Computed values

We ran DFT (r2SCAN) on TiWCN (space group I4₁md) and found that its atomic volume is 10.0 Å^3/atom.

We ran MACE-MPA-0 (machine-learned potential) on Cd₂Sn₄Se₅Te (space group P3m1) and found that its atomic volume is 27.2 Å^3/atom.

When NaBC (space group P63/mmc) is calculated with vdW-DF3-opt1, the atomic volume is 9.4 Å^3/atom.

In the lab, ReO3 (Pm-3m) shows a volume of 13.02 Å³/atom (diffraction). When rhenium oxide (ReO₃) (space group P4/mmm) is calculated with r²SCAN+rVV10, the atomic volume is 13.3 Å^3/atom.